Simulation summary

the study of adsorption in HSE06 (starting from r2SCAN's structures) run on Ga2Zn5Cu4Ni2 in No. 166, (01-111) facet finished: ΔE_H* (HSE06) = -0.53 eV, energy of adsorption of CO from the Heyd–Scuseria–Ernzerhof (HSE06) functional = -1.45 eV, HSE06 adsorption energy of H relative to that of CO = 0.92 eV
DFT-r2SCAN run on ZnTlB5O10 in No. 14 finished: magnetic moment = 0.00 Bohr magnetons per atom
DFT-r2SCAN run on Zr3PS4 in No. 166 finished: volume per atom = 22.6 Å3/atom
DFT-r2SCAN run on Nb5RbO13 in No. 57 finished: ρ = 4.81 g cm⁻³, energy relative to competing phases = -9 meV per atom, cohesive energy per atom = 6.55 eV per atom
r2SCAN+U+rVV10 run on Mn3H13P7O17 in P1 finished: volume per atom = 13.1 Å3/atom
DFT-r2SCAN run on VNbY2O8 in No. 82 finished: ΔH_f = -3.36 eV per atom
DFT-r2SCAN run on RbHfTi2N4 in P21/m finished: magnetic moment = 0.00 Bohr magnetons per atom
DFT-r2SCAN run on Tc2TaHf in No. 225 finished: volume per atom = 16.5 Å3/atom
DFT-r2SCAN run on DyNiTl in P-62m, (10-11) surface, no spin finished: surface energy per unit area = 1.21 J/m^2
DFT-r2SCAN run on La2AgPO2 in C2/m finished: ρ = 5.51 g cm⁻³, energy relative to competing phases = 128 meV per atom, cohesive energy per atom = 5.66 eV per atom
r2SCAN+rVV10 run on In3Te2 in No. 166 finished: volume per atom = 30.1 Å3/atom
DFT-r2SCAN run on Pt4Zn5Mg3O16 in No. 35 finished: bulk modulus K = 165 GPa
r2SCAN+U run on Ti2PdO6 in No. 136 finished: bulk modulus K = 232 GPa
r2SCAN0 run on Pd7Zn6BaF42 in No. 148 finished: volume per atom = 12.5 Å3/atom
DFT-HSE06 run on InS in No. 164 finished: computed direct gap E_g^dir = 1.54 eV, computed band gap in the presence of spin-orbit coupling = 1.54 eV; vs experimental value: InS (Pnnm): band gap = 1.9 eV (single crystal, 300 K, optical measurements); InS (β, orthorhombic): smallest direct gap = 2.58 eV
DFT-r2SCAN run on CuGeP14 in No. 2, (010) facet finished: surface energy per unit area = 0.14 J/m^2
r2SCAN+U run on Fe3NiO6 in No. 1 finished: ΔH_f = -1.47 eV per atom
DFT-r2SCAN run on AgLuS2 in No. 166, (0001) facet finished: valence band maximum below the vacuum level = 5.00 eV
DFT-r2SCAN run on Zr5B8Sb2 in P-6m2 finished: ΔH_f = -0.90 eV per atom
r2SCAN+U+rVV10 run on Co3HgSi4O11Cl2 in No. 8 finished: shear elastic modulus = 34 GPa, tensile modulus = 86 GPa
HSE06, as a correction to r2SCAN+rVV10 run on WO5PF in No. 63, (010) facet finished: ionisation energy calculated with HSE06 = 10.50 eV, HSE06 electron affinity of the most stable surface = 5.91 eV
DFT-r2SCAN run on Y2LiAsO6 in No. 14, (010) facet finished: surface energy per unit area = 1.36 J/m^2
DFT-r2SCAN run on SnNi6Sb in No. 123 finished: magnetic moment = 0.00 Bohr magnetons per atom
r2SCAN+U run on MoO3 in No. 100 finished: computed electronic band gap = 2.16 eV; vs experimental value: MoO3 (Pnma): optical gap = 3.05 eV